At the DFT-PBEsol level, a (10-10) slab of barium oxide BaO (thickness ≈ 8 Å, Ca substituted for the outermost Ba) shows a computed smallest direct gap of 1.763 eV. At the HISS level, the (010) face of sodium oxide NaO (Immm, no. 71) (t_film = 4.8 Å) shows a computed smallest direct gap of 3.833 eV. At the HISS level, the (100) face of In5P2AsSb2 (Imm2, no. 44) (t_film = 8.7 Å) shows a computed smallest direct gap of 1.791 eV. According to DFT-HSE06, the (100) face of potassium sodium vanadium selenide KNa2VSe4 (I-42m, no. 121) (t_film = 11.2 Å) has a computed smallest direct gap of 1.938 eV. At the HSEsol+SOC level, LaBrI2 (P21/m, no. 11) shows a computed smallest direct gap of 3.104 eV and a hole mass (harmonic mean over directions) of 0.630 m_e. At the TM level, the cesium lead thallium chloride CsPbTlCl6 (P312, no. 149) shows a computed smallest direct gap of 2.401 eV. According to HISS, the (110) face of cesium tin sulfide CsSnS3 (P-1, no. 2) (t_film = 7.2 Å) has a computed smallest direct gap of 3.633 eV. Experimentally, bulk CsSnS3 (triclinic, P-1) has a band gap of 2.44 eV. According to AM05, the (11-20) surface of BaSnO3 (R-3) (8.5 Å film) has a computed smallest direct gap of 2.438 eV. Experimentally, bulk BaSnO3 (cubic perovskite, Pm-3m) has a smallest direct gap of 3.57 eV (single crystal, 300 K, STEM-EELS). According to EV93, the (110) surface of Lu2Zr2O7 (C2/m) (10.9 Å film) has a computed smallest direct gap of 3.875 eV. At the HISS level, TlAt (Fm-3m, no. 225) shows a computed smallest direct gap of 2.371 eV. According to DFT (LDA), a freestanding sheet of Pt3TeS2Se3 (Cm, no. 8) (3 layers thick) has a computed smallest direct gap of 0.268 eV. According to DFT-HSE06, the (010) face of AgIn2Te3I (Cm, no. 8) (t_film = 11.1 Å) has a computed smallest direct gap of 1.269 eV. At the HSE12 level, the (010) face of Al5NP3As (Imm2, no. 44) (t_film = 5.7 Å) shows a computed smallest direct gap of 0.942 eV. At the DFT-HSE06 level, the (100) face of strontium telluride SrTe2 (I4/mcm, no. 140) (t_film = 6.9 Å) shows a computed smallest direct gap of 2.070 eV. At the DFT (LDA) level, B2 KF shows a computed smallest direct gap of 6.176 eV. When KF (Fm-3m) is measured, the band gap is 10.8 eV. At the DFT-r2SCAN level, the (100) surface of PbBiO2F (P21/m) (12.3 Å film) shows a computed smallest direct gap of 3.218 eV. At the optB88-vdW level, the (110) face of ordered HgSe0.5Te0.5 (Pmn21, no. 31) (t_film = 8.0 Å) shows a computed smallest direct gap of 1.253 eV. According to DFT-HSE06, the strontium titanium nitride SrTiN2 (P4/nmm, no. 129) has a computed smallest direct gap of 1.988 eV. When it is measured, the band gap is 1.63 eV (polycrystal, optical absorption edge). At the r2SCAN+SOC level, the (101) face of tetragonal rutile SnO2 (t_film = 5.3 Å) shows a computed smallest direct gap of 1.449 eV. When bulk SnO2 (rutile, P42/mnm) is measured, the band gap is 3.8 eV (powder, UV-vis-NIR diffuse reflectance). At the HISS level, the (110) face of potassium copper hydride KCuH2 (C2/m, no. 12) (t_film = 4.2 Å) shows a computed smallest direct gap of 3.266 eV. At the MVS level, the (010) face of sodium indium oxide Na5InO4 (Pmmn, no. 59) (t_film = 15.2 Å) shows a computed smallest direct gap of 2.222 eV. At the HSE12s level, the (10-10) face of rhombohedral NaN3 (t_film = 5.3 Å) shows a computed smallest direct gap of 2.979 eV. At the HSEsol level, a freestanding sheet of InSbS (C2/m, no. 12) (layer number N = 1) shows a computed smallest direct gap of 2.447 eV. According to DFT-r2SCAN, a (001) film of AgBS2 (about 9 Å thick (on the ordered crystal's own axes), with Te for the outermost S) has a computed smallest direct gap of 1.778 eV. According to HISS, the (001) surface of ScBiO4 (P2/c) (5.3 Å film) has a computed smallest direct gap of 3.176 eV. At the HSE03 level, InAl3As2Sb2 (P3m1, no. 156) shows a computed smallest direct gap of 0.266 eV. According to HISS, the (11-20) face of In2Al2BAs5 (R3m, no. 160) (t_film = 6.0 Å) has a computed smallest direct gap of 0.840 eV. According to DFT-HSE06, the (11-20) face of mercury bismuth arsenide HgBiAs (R3m, no. 160) (t_film = 6.0 Å) has a computed smallest direct gap of 0.477 eV. At the DFT-r2SCAN level, the (100) face of ordered Mg0.5Hg0.5Te (Pmn21, no. 31) (t_film = 4.6 Å) shows a computed smallest direct gap of 2.278 eV. According to HISS, the (001) face of Cu2HfSSe2 (C2/m, no. 12) (t_film = 13.3 Å) has a computed smallest direct gap of 1.758 eV. According to HSE06+D3, a sheet of ZrS2I2 (P-1) (2 layers) has a computed smallest direct gap of 2.269 eV. At the DFT-HSE06 level, the (100) face of CaAgAsO4 (I-4, no. 82) (t_film = 13.9 Å) shows a computed smallest direct gap of 3.308 eV.